BaAg2GeS4 (I-42m): theory against experiment

Band gap: calculated: r2SCAN+rVV10 0.99 eV; HSE06@PBE 1.60 eV; DFT-r2SCAN 1.04 eV; DFT (LDA) 0.37 eV; DFT-PBEsol 0.45 eV; DFT-HSE06 1.66 eV; PBE0 1.97 eV; LAK 1.31 eV; mBJ 1.78 eV; DD-RSH-CAM with spin-orbit coupling 2.17 eV; DD-r2SCANH with spin-orbit coupling 2.09 eV; revTPSS 0.71 eV; HSE06+D3 1.67 eV; DFT-PBE 0.55 eV | expt.: 2.02 eV (powder, UV-Vis-NIR diffuse reflectance); 2.12 eV (tetragonal)
Lattice constant c: calculated: DFT-PBEsol 8.082 Å; DFT-r2SCAN 8.125 Å | expt.: 8.017 Å (diffraction)
Density: calculated: HSE06+D3 5.1 g/cm³; r2SCAN+rVV10 4.95 g/cm³; DFT-HSE06 4.81 g/cm³; DFT-PBEsol 5.021 g/cm³; r2SCANh 4.85 g/cm³; DFT-r2SCAN 4.85 g/cm³; DFT-PBE 4.74 g/cm³ | expt.: 4.898 g/cm³ (tetragonal, calculated from X-ray cell); 4.93 g/cm³ (tetragonal, calculated from X-ray cell)
Lattice constant a: calculated: DFT-r2SCAN 6.825 Å; DFT-PBEsol 6.733 Å | expt.: 6.82 Å (tetragonal)
Volume: calculated: HSE06+D3 22.54 Å³/atom; r2SCANh 23.7 Å³/atom; PET-OMat-S+D3(BJ) (machine-learned potential) 23.12 Å³/atom; DFT-HSE06 23.91 Å³/atom; DFT-r2SCAN 23.71 Å³/atom; DFT-PBE 24.25 Å³/atom; DFT-PBEsol 22.73 Å³/atom; SevenNet-l3i5 (machine-learned potential) 24.52 Å³/atom; LAK 25.01 Å³/atom; r2SCAN+rVV10 23.22 Å³/atom | expt.: 23.36 Å³/atom (diffraction)